Crystal & Space group & System & lab value & Theory & Remark & Result \\
\hline
ordered CuCl$_{0.75}$Br$_{0.25}$ & P3m1 & Se incorporated on the Cl sublattice (site 3 of 3), 1 in 12 & - & optB88-vdW & - & calculated largest gap near E$_{F}$ 1.040 eV; calculated ε(lowest unoccupied) − ε(highest occupied) 0.000 eV \\
HfZr$_{2}$TiO$_{8}$ & I$\bar{4}$ & Sb incorporated on the Ti sublattice, 1 in 4 & - & HSEsol & - & calculated largest gap near E$_{F}$ 2.857 eV; calculated ε(lowest unoccupied) − ε(highest occupied) 1.079 eV; total magnetic moment per cell 1 Bohr magnetons; largest single-site spin moment (m$_{max}$) 0.252 Bohr magnetons \\
1T-SnS$_{2}$ & - & under -2.4% of biaxial strain in the (0001) plane & unstrained SnS2 (hexagonal, P-3m1): band gap = 2.3 eV & DFT (PBE) & - & calculated largest gap near E$_{F}$ 1.351 eV; calculated ε(lowest unoccupied) − ε(highest occupied) 1.351 eV \\
Al$_{4}$Sb$_{2}$AsP & P$\bar{4}$2m & Cd incorporated on the Al sublattice, 1 in 16 & - & DFT (PBE) & - & calculated largest gap near E$_{F}$ 0.435 eV; calculated ε(lowest unoccupied) − ε(highest occupied) 0.000 eV \\
ZrSiC$_{2}$ & R3m & neutral C antisite on the Zr site, under +3.6% of biaxial strain in the (0001) plane (on the ordered crystal's own axes), 28-atom cell & - & DFT (PBEsol) & - & calculated largest gap near E$_{F}$ 0.275 eV; calculated ε(lowest unoccupied) − ε(highest occupied) 0.223 eV \\
ordered LiCl$_{0.5}$Br$_{0.5}$ & P4/mmm & - & - & DFT (PBEsol) & - & calculated largest gap near E$_{F}$ 5.207 eV; calculated ε(lowest unoccupied) − ε(highest occupied) 5.207 eV \\
CdMnTe$_{2}$ & Cm & - & CdMnTe2 (alloy, F-43m): band gap = 2.2 eV (293 K, optical absorption edge) & DFT (PBEsol) & - & calculated largest gap near E$_{F}$ 0.948 eV; calculated ε(lowest unoccupied) − ε(highest occupied) 0.948 eV \\
YScGaN$_{3}$ & P3m1 & Pb incorporated on the Ga sublattice, 1 in 4 & - & DFT (PBE) & - & calculated largest gap near E$_{F}$ 0.776 eV; calculated ε(lowest unoccupied) − ε(highest occupied) 0.000 eV \\
Al3GaN4 & Pm-3m & neutral Al-on-Ga antisite, 32-atom cell & Al0.75Ga0.25N (alloy, wurtzite, P63mc): band gap = 5.25 eV (film, 300 K, deep-UV photoluminescence) & RPBE+D3(BJ) & - & calculated largest gap near E$_{F}$ 2.393 eV; calculated ε(lowest unoccupied) − ε(highest occupied) 2.393 eV \\
2H-WSSe & P63mc & P substituting for S, 1 in 8 & WSSe (P3m1): optical gap = 1.84 eV (film, 1 layer, photoluminescence band centre) & r2SCAN+D3(BJ) & - & calculated largest gap near E$_{F}$ 0.699 eV; calculated ε(lowest unoccupied) − ε(highest occupied) 0.000 eV \\
HfS$_{2}$ & - & neutral Hf-site vacancy in a sheet, 36-atom cell & - & HSE06 hybrid DFT & doubtful: the step to a band edge, which was taken from another method's bands, may not hold here & calculated largest gap near E$_{F}$ 1.179 eV; calculated ε(lowest unoccupied) − ε(highest occupied) 0.000 eV \\
Si2GeN4 & Imma & - & - & r2SCANh & - & calculated largest gap near E$_{F}$ 3.038 eV; calculated ε(lowest unoccupied) − ε(highest occupied) 3.038 eV \\